First-principles data

Q: What does DFT-r2SCAN give for Ti3Mo3C2O4 [#164]?
A: The volume is 10.3 Å³/atom.

Task: estimate the SevenNet-0 (machine-learned potential) result for Zr2VRu3Si3 [#38] ((001) plane strained biaxially by -1%).
Answer: volume 15.2 Å³/atom

Task: estimate the DFT-PBE result for CdZnO2 [P3m1].
Answer: volume 14.5 Å³/atom

Task: estimate the DFT-PBEsol result for La2WSe6 [#148] (pressure: 1.5 GPa).
Answer: volume 23.9 Å³/atom

Task: estimate the DFT-r2SCAN result for TiCo6Ge3Si3 [#187].
Answer: volume 12.0 Å³/atom

Q: What does DFT (LDA) give for Pb4C3Ge [#156]?
A: The volume is 19.7 Å³/atom.

Q: What does r²SCAN+D3(BJ) give for ordered In0.5Al0.5N [#156] ((0001) plane strained biaxially by +0.5%)?
A: The volume is 12.9 Å³/atom.

Experiment gives KBiO2 (C2/c) at ambient pressure a volume of 18.92 Å³/atom (diffraction).
Q: What does DFT-PBEsol give for KBiO2 [#166] (pressure: 5 GPa)?
A: The volume is 16.5 Å³/atom.

Task: estimate the DFT-PBEsol result for InGaAlSb3 [#156] (ε_[11-20] = +2.4%, uniaxial).
Answer: volume 31.2 Å³/atom

As measured, unstrained K2TaCl6 (Fm-3m) has a volume of 27.72 Å³/atom (293 K, diffraction).
Q: What does PET-MAD-S 1.6 (machine-learned potential) give for K2TaCl6 [Fm-3m] (+3% uniaxial strain along [110])?
A: The volume is 27.3 Å³/atom.

Measurements on unstrained CaSO4 (Cmcm) find a volume of 12.63 Å³/atom (diffraction).
Q: What does MACE-MPA-0 (machine-learned potential) give for anhydrite II (CaSO4) (ε_[100] = -1.6%, uniaxial)?
A: The volume is 13.0 Å³/atom.

Q: What does PET-OMat-S (machine-learned potential) give for Ni4GeSi3 [R3] (-3.6% biaxial strain in the (0001) plane)?
A: The volume is 11.7 Å³/atom.

Task: estimate the rev-vdW-DF2 result for PbCuO2 [#99].
Answer: volume 14.9 Å³/atom

Task: estimate the DFT-r2SCAN result for CdRuP2 [#160].
Answer: volume 20.8 Å³/atom

Task: estimate the DFT-PBE result for TaNbC2 [R-3m].
Answer: volume 11.3 Å³/atom

Task: estimate the DFT-PBEsol result for La2CuTiS6 [#225].
Answer: volume 19.8 Å³/atom